DFT results

We ran GGA-PBE on barium aluminum niobate (Fm-3m) and found that its lowest optical phonon at the zone centre (negative if imaginary) is 133.2 cm⁻¹, its mean electronic relative permittivity is 4.883, its long-wavelength refractive index (mean over directions) is 2.210 and its birefringence (extraordinary less ordinary index) is 0.000.

When CuCoMn2Sb2 (R3m) is calculated with DFT-LDA, the magnetic moment is 1.33 μB/atom.

When rocksalt titanium carbide (Fm-3m) (+2% uniaxial strain along [001], other dimensions held) is calculated with MEAM (force field) (remark: without LO-TO splitting), the highest zone-center phonon is 712 cm-1.

We ran r²SCAN on GeSi5 (Cm) (-1.2% biaxial strain in the (001) plane) and found that its energy relative to the unstrained cell is 4.126 meV/atom and its mean in-plane stress, positive in tension is -2.516 GPa.

When AlBNAs (P-6m2) (on the lattice of AlBNP) is calculated with PBE+D3(BJ), the theoretical band gap is 0.48 eV.

When W3Ta2 (Fmmm) is calculated with r²SCAN, the density is 18.28 g/cm³, the mean distance to the nearest neighbour is 2.751 Å, the lattice constant a is 3.205 Å, the lattice constant b is 4.579 Å, the lattice constant c is 22.61 Å and the mean distance from the Ta site to its 8 nearest neighbours is 2.792 Å.

When a sheet of HSnPO3 (+0.75% uniaxial strain in its plane, at right angles to a shortest lattice vector) is calculated with GGA-PBEsol, the electron affinity is 2.02 eV.

We ran PBE+U on Ir9EuP5 (P6_3/mmc) and found that its lattice constant a is 6.821 Å and its lattice constant c is 12.36 Å.

We ran PBE+D3(BJ) on Ti2N2ClBr (Pmm2) (-0.75% biaxial strain in the (001) plane) and found that its longest distance from N to its first shell of neighbours is 2.000 Å and its strain normal to the (001) plane is 0.607 %.

When TaBiCa2O6 (I4/m) is calculated with GGA-PBE, the formation energy is -2.46 eV/atom.

When TaLaBa2O6 (C2/m) (-2% biaxial strain in the (001) plane) is calculated with HSE06@PBE, the theoretical band gap is 5.27 eV.

We ran r²SCAN on Pt3HfSi4 (Pm) and found that its formation energy is -0.58 eV/atom.

When TaNb2MoCo8 (R3m) is calculated with MACE-MPA-0 (machine-learned potential), the bulk modulus is 225 GPa.

When a sheet of TiHfS2Se2 (+0.8% uniaxial strain along a shortest lattice vector) is calculated with GGA-PBE, the lattice constant a is 3.630 Å, the lattice constant b is 6.219 Å, the mean distance to the nearest neighbour is 2.511 Å, the height between the outermost atoms is 3.017 Å, the shortest distance from Se to its first shell of neighbours is 2.570 Å and the longest distance from Se to its first shell of neighbours is 2.689 Å.

We ran HSE on Ba2PbHf3O9 (P4/mmm) (at 4 GPa) and found that its theoretical band gap is 4.73 eV.

We ran GGA-PBE on Cs2SnCdI6 (P4/m) and found that its density is 4.526 g/cm³, its mean distance to the nearest neighbour is 3.243 Å, its lattice constant a is 8.525 Å, its lattice constant c is 6.353 Å and its mean distance from the Cd site to its 6 nearest neighbours is 3.055 Å.

We ran PBE+D3(BJ) on In9Al2GaTe3Se9 (P31m) and found that its lattice constant a is 6.994 Å, its lattice constant c is 16.91 Å, its density is 5.219 g/cm³, its mean distance to the nearest neighbour is 2.655 Å, its shortest distance from Ga to its first shell of neighbours is 2.629 Å and its longest distance from Ga to its first shell of neighbours is 2.692 Å.

We ran vdW-DF on MgNi4Ge (P-6m2) (at 15 GPa) and found that its density of states within about 0.2 eV of the Fermi level is 0.620 states/eV per atom.

We ran GGA-PBE on spinel germanium nitride and found that its theoretical smallest direct gap is 1.697 eV.

We ran GGA-PBE on Nd3Fe3Si8 (Immm) and found that its volume is 16.4 Å³/atom.

We ran MACE-MPA-0 (machine-learned potential) on Sn2PtFe9 (Cmmm) and found that its lowest optical phonon at the zone centre (negative if imaginary) is 54.88 cm⁻¹.

We ran GGA-PBE on Ge3Si3N8 (Pm) (+1.6% biaxial strain in the (001) plane, other dimensions held) and found that its energy relative to the unstrained cell is 8.426 meV/atom and its mean in-plane stress, positive in tension is 7.261 GPa.

We ran PBE+U on FeMn3Na4O8 (P2/m) and found that its volume is 11.2 Å³/atom.

When zinc germanium nitride (P3m1) (+0.75% biaxial strain in the (0001) plane) is calculated with GGA-PBEsol (remark: doubtful), the shortest distance from N to its first shell of neighbours is 1.784 Å.

In experiments on InTe (I4/mcm), the band gap is 0.22 eV (polycrystal, optical absorption). When indium monotelluride (P-6m2) is calculated with r2SCAN+D3(BJ), the theoretical smallest direct gap is 0.600 eV.

We ran GFN1-xTB (tight binding) on Ga6NP5 (C222) and found that its shear modulus (Hill average) is 39.21 GPa, its Young's modulus (Hill average) is 99.31 GPa, its Poisson's ratio (Hill average) is 0.266, its Vickers hardness (empirical estimate) is 5.920 GPa, its longitudinal speed of sound in a polycrystal is 5.619 km/s and its transverse speed of sound in a polycrystal is 3.171 km/s.

When GaCe2Sb4As (I4mm) (-1.2% biaxial strain in the (001) plane) is calculated with GGA-PBEsol, the theoretical band gap is 0.00 eV.

We ran PET-OMAD-S (machine-learned potential) on NbTaN2 (Pm) (-1% biaxial strain in the (001) plane) and found that its volume is 10.5 Å³/atom.

In the lab, Pb2MoO5 (C2/m) shows a = 14.222, b = 5.785, c = 7.326 Å (single crystal, single-crystal X-ray diffraction, on the paper's own axes). In the lab, unstrained Pb2MoO5 (C2/m) shows a density of 7.1 g/cm³ (single crystal). We ran GGA-PBEsol on lanarkite-type dilead molybdate (+2% uniaxial strain along [100]) and found that its lattice constant a is 14.41 Å, its lattice constant b is 5.735 Å, its lattice constant c is 7.309 Å, its density is 7.093 g/cm³, its mean distance to the nearest neighbour is 1.970 Å and its shortest distance from O to its first shell of neighbours is 1.765 Å.

We ran SevenNet-0 (machine-learned potential) on Fe2PtNi (P3m1) and found that its formation energy is 0.09 eV/atom.

We ran r²SCAN on HZO (P-4m2) (+3% biaxial strain in the (100) plane, other dimensions held) and found that its mean distance to the nearest neighbour is 2.066 Å, its shortest distance from Zr to its first shell of neighbours is 2.059 Å and its longest distance from Zr to its first shell of neighbours is 2.091 Å.

When LiNaTe (P4/nmm) is calculated with PET-OMAD-S (machine-learned potential), the formation energy is -0.99 eV/atom.